{"compound": "tetragonal NbOCl3 (niobium oxytrichloride)", "space_group": "P42/mnm, no. 136", "method": "r2SCAN+D3(BJ)", "volume [Å³ per atom]": 23, "measured": "volume 23.40 Å³/atom (diffraction)"}
{"compound": "monoclinic ordered Sn0.125Si0.875C", "space_group": "Pm, no. 6", "system": "+2.25% [010]/[001] shear strain", "method": "r2SCAN", "energy relative to the unstrained structure [meV atom⁻¹]": 2.585, "shearing stress (τ) [GPa]": 3.350}
{"compound": "In2GaAlS6", "space_group": "R3", "system": "R3 order with 88% unlike pairs", "method": "PET-OMAD-S (machine-learned potential)", "E_f [eV/atom]": -0.7}
{"compound": "cubic ordered Mg0.75Zn0.25O", "space_group": "Pm-3m, no. 221", "system": "under uniaxial strain of +1% in the [110] direction", "method": "PET-OMat-S (machine-learned potential)", "energy relative to the unstrained structure [meV atom⁻¹]": 0.758, "uniaxial stress σ (positive in tension) [GPa]": 2.491}
{"compound": "monoclinic GeZr2O6", "space_group": "C2, no. 5", "method": "HSE06@PBE", "theoretical band gap Eg [eV]": 6.2}
{"compound": "Ag4ClI3", "space_group": "Cm", "system": "at 0.5 GPa", "method": "PBEsol", "lattice parameter a [Å]": 16.29, "lattice constant b [Å]": 4.489, "unit cell dimension c [Å]": 7.616, "calculated density [g cm⁻³]": 5.699, "⟨dNN⟩ [Å]": 2.670}
{"compound": "cubic ordered Mg0.5Zn0.5", "space_group": "Pm-3m, no. 221", "method": "PET-OMAD-S (machine-learned potential)", "E_f [eV/atom]": -0.1, "measured": "MgZn (phase not stated): formation enthalpy -4 kcal/mol, or -0.0867 eV/atom (298 K)"}
{"compound": "monoclinic ordered Ta0.6Nb0.4C", "space_group": "C2/m, no. 12", "system": "biaxially strained by +2.4% in the (010) plane, cell otherwise fixed", "method": "PET-OMat-S (machine-learned potential)", "energy relative to the unstrained structure [meV atom⁻¹]": 26.86, "average in-plane stress (σxx + σyy)/2 (tensile > 0) [GPa]": 15.14}
{"compound": "tetragonal ZnLiAl", "space_group": "P4mm, no. 99", "system": "constrained to the ZnGaAl lattice", "method": "PBEsol", "⟨dNN⟩ [Å]": 2.732, "mean bond length between the Li site and its 9 nearest neighbours [Å]": 2.758}
{"compound": "cubic MgZnGa4O8", "space_group": "F-43m, no. 216", "system": "biaxially strained by +2.4% in the (110) plane, cell otherwise fixed", "method": "GFN1-xTB (tight binding)", "energy relative to the unstrained structure [meV atom⁻¹]": 8.650, "average in-plane stress (σxx + σyy)/2 (tensile > 0) [GPa]": 4.808}
{"compound": "Sc2In2SeS3Te2", "system": "2D sheet", "method": "RPBE", "remark": "doubtful", "IP [eV]": 5.4}
{"compound": "YGe2SbTe5", "space_group": "P3m1", "method": "PBE", "mh* (harmonic average over directions) [m₀]": 0.159}